According to rev-vdW-DF2, Pt4SSe4Te3 in Pm has a volume per atom of 21.5 A^3/atom.

At the MACE-MPA-0 (machine-learned potential) level, hafnon (HfSiO4) shows a volume per atom of 11.0 A^3/atom. As measured, HfSiO4 (I41/amd) has a volume of 10.73 Å³/atom (diffraction).

At the PET-OMAD-S (machine-learned potential) level, YAl3N4 in Pmmm shows a volume per atom of 10.0 A^3/atom.

According to PET-OMat-S (machine-learned potential), hexagonal WO3 in P6/mmm has a volume per atom of 15.7 A^3/atom. In experiments on it, the volume is 14.99 Å³/atom (diffraction).

At the GFN1-xTB (tight binding) level, zinc blende SnGe shows a volume per atom of 28.3 A^3/atom.

According to r²SCAN, TaNbC in P3m1 has a volume per atom of 14.0 A^3/atom.

According to r²SCAN, LiLu2Pt in Fm-3m has a volume per atom of 20.1 A^3/atom.

According to GGA-PBEsol, Ga5PAs4 in R3m has a volume per atom of 22.1 A^3/atom.

At the r²SCAN level, rock-salt InN in Fm-3m shows a volume per atom of 12.7 A^3/atom. When InN (P63mc) is measured, the volume is 15.39 Å³/atom (diffraction).

At the revPBE level, zinc blende CdO shows a volume per atom of 17.3 A^3/atom. Experiment gives CdO (Fm-3m) a volume of 12.94 Å³/atom (diffraction).

According to GGA-PBE, TaNb2Ge6 in C222 has a volume per atom of 16.4 A^3/atom.

At the PET-MAD-S 1.6+D3(BJ) (machine-learned potential) level, Al3P2As in Imm2 shows a volume per atom of 21.0 A^3/atom.